When Ba2PtZn (space group R3m) is calculated with r²SCAN, the formation energy from the elements is -0.62 eV/atom.
We ran Boltzmann equation in PET-MAD, on a structure that the potential relaxed and DFT didn't on pyrochlore calcium pyrotantalate (temperature: 300) and found that its coherence fraction κ_C/κ_L at 300 K (MLIP, BTE) is 18.97 %, its four-phonon scattering rate normalized to the total rate for heat-carrying phonons at 300 K (BTE with MLP force constants) is 20.0 %, its phonon MFP at 50% of cumulative κ_L at 300 K from the Boltzmann transport equation with an MLIP is 9.5 nm, its κ_L along a at 300 K (MLIP, BTE) is 3.34 W/(m K), its lattice contribution to the thermal conductivity along b at 300 K (Boltzmann transport, ML interatomic potential) is 3.34 W/(m K) and its κ_L along c at 300 K (MLIP-BTE) is 3.34 W/(m K).
When Zr2CuSb3 (space group P-4m2) is calculated with r²SCAN, the bulk modulus is 98 GPa.
When CaFe3Ti4O12 (space group Im-3) is calculated with HSE06 (remark: the magnetic order is undecided), the largest atom-resolved magnetic moment is 3.43 Bohr magnetons, the magnetization is 0.00 T and the ferromagnetic stabilization energy relative to the lowest competing magnetic order is 0.0 meV per magnetic atom. In experiments on it, the ordered moment is 3.78 μB (for Fe, 1.5 K, neutron powder diffraction).